With WC, we obtain for Ir2CoPt in P4mm (spins up-up-down-down) (remark: doubtful) an energy relative to the state initialized with parallel spins of 46.11 meV per Co atom.
With r²SCAN, we obtain for Mn8Ru3Pd in P4/mmm (remark: doubtful: it relaxed to a cell whose proportions differ from the given one's by over 8%) a lowest optical phonon frequency at Γ (imaginary shown as negative) of -38.40 cm-1.
Calculations on Ni5AgCu4Bi2 in Cm, #8 with HISS yield a calculated Eg of 0.00 eV.
As measured, Ni3Fe (Pm-3m) has an ordered moment of 2.97 μB (for Fe, neutron diffraction). With r²SCAN, we obtain for L12 Ni3Fe in Pm-3m a density of electronic states g(E) within roughly 0.2 eV on either side of the Fermi level of 0.583 states/eV per atom, a Fermi-surface average of vF of 3.936 10⁵ m/s, a spin polarization near the Fermi level of -57.46 % and a largest on-site spin moment of 3.187 μ_B.
With HSE06, we obtain for BaGe3Te4 in Pm, #6 a calculated minimum direct band gap of 0.957 eV and a median of the energy distribution of optical transitions of 3.203 eV.
Measurements on unstrained BeS (F-43m) find a band gap of 5.5 eV. Calculations on zinc-blende BeS in F-43m, #216 (under biaxial strain of +1.5% in the (111) plane, other dimensions fixed) with DD-RSH-CAM yield a calculated Eg of 4.59 eV.
Calculations on TaW7 in Immm with PBEsol yield a bulk modulus K of 309 GPa.
Calculations on Ti5Al4 in P63/mcm, #193 with HSE06 yield a V/N of 16.0 A^3/atom.